Calculated properties

compound	space group	case	observed	functional	remark	result
Al4 Ba1	#139	-	a = 4.566, c = 11.278 Å (body-centred tetragonal Al4 Ba1 type), density 3.54 g/cm³ (X-ray density)	GGA-PBEsol	-	a 4.519 Å; lattice parameter c 11.22 Å; density 3.554 g/cm³; mean nearest-neighbour (NN) spacing 2.834 Å; mean bond length at the Al site for 4-fold coordination 2.694 Å
B2 Cd1 Li1	#187	m/n superlattice, m = 3, n = 3	-	GGA-PBEsol	doubtful	a 4.143 Å; mean bond length at the Li site for 3-fold coordination 2.404 Å
BiSbSe3	-	sheet, two layers, turned 180°, Se over Se	-	PBE+D3(BJ)	-	a 4.057 Å; mean nearest-neighbour (NN) spacing 2.857 Å; vertical height h between the lowest and highest atoms 17.46 Å; spacing d between monolayer centers in the bilayer 10.50 Å
tetragonal PbTiO3	P4mm	-	a = 3.896 Å (perovskite cell, c/a 1.063), density 7.94 g/cm³ (tetragonal, calculated from crystal structure)	GGA-PBE	-	a 3.842 Å; lattice parameter c 4.760 Å; density 7.163 g/cm³; mean nearest-neighbour (NN) spacing 1.993 Å; mean bond length at the Pb site for 4-fold coordination 2.488 Å
Ru2IrCo	I4/mmm	-	-	GGA-PBE	-	a 3.723 Å; lattice parameter c 7.608 Å; density 14.28 g/cm³; mean nearest-neighbour (NN) spacing 2.632 Å; mean bond length at the Co site for 12-fold coordination 2.652 Å
Ga1 In1 O2	-	two-dimensional structure, bilayer, 180° twist, O above a hollow site	-	PBE+D3(BJ)	-	a 3.254 Å; mean nearest-neighbour (NN) spacing 2.038 Å; vertical height h between the lowest and highest atoms 11.06 Å; spacing d between monolayer centers in the bilayer 6.832 Å
In1 Te1	-	two-dimensional structure, double layer, interlayer rotation 180°, Te at the In top site	-	PBE+D3(BJ)	-	a 4.304 Å; mean nearest-neighbour (NN) spacing 2.824 Å; vertical height h between the lowest and highest atoms 14.42 Å; spacing d between monolayer centers in the bilayer 8.803 Å
Nb1 S4 W1	#187	-	-	PBE+D3(BJ)	-	a 3.223 Å; lattice parameter c 11.99 Å; density 6.234 g/cm³; mean nearest-neighbour (NN) spacing 2.435 Å; mean bond length at the S site for 3-fold coordination 2.435 Å
Pt1 Se1 Te1	-	two-dimensional structure, double layer, interlayer rotation 180°, Te at the Se top site	-	PBE+D3(BJ)	-	a 3.846 Å; mean nearest-neighbour (NN) spacing 2.596 Å; vertical height h between the lowest and highest atoms 9.162 Å; spacing d between monolayer centers in the bilayer 6.431 Å
rocksalt CdS	#225	-	a = 5.464 Å (powder); CdS (hexagonal, P63mc): density 4.82 g/cm³ (298 K)	r²SCAN	-	a 5.460 Å; density 5.896 g/cm³; mean nearest-neighbour (NN) spacing 2.730 Å; mean bond length at the Cd site for 6-fold coordination 2.730 Å
Mo1 S1 Se1	#187	-	-	PBE+D3(BJ)	-	a 3.210 Å; lattice parameter c 12.40 Å; density 6.211 g/cm³; mean nearest-neighbour (NN) spacing 2.464 Å; mean bond length at the Mo site for 6-fold coordination 2.464 Å
Al2 Ca1 Pb1 Si1	#156	-	-	GGA-PBE	-	a 4.344 Å; lattice parameter c 7.484 Å; density 4.470 g/cm³; mean nearest-neighbour (NN) spacing 2.699 Å; mean bond length at the Ca site for 9-fold coordination 3.277 Å
In1 Se1	-	two-dimensional structure, double layer, interlayer rotation 180°, Se at the In top site	-	PBE+D3(BJ)	-	a 4.030 Å; mean nearest-neighbour (NN) spacing 2.662 Å; vertical height h between the lowest and highest atoms 13.77 Å; spacing d between monolayer centers in the bilayer 8.386 Å
Ge1 S4 Sb2	-	two-dimensional structure, double layer, interlayer rotation 180°, S at the Ge top site	-	rev-vdW-DF2	-	a 3.848 Å; mean nearest-neighbour (NN) spacing 2.657 Å; vertical height h between the lowest and highest atoms 22.86 Å; spacing d between monolayer centers in the bilayer 12.83 Å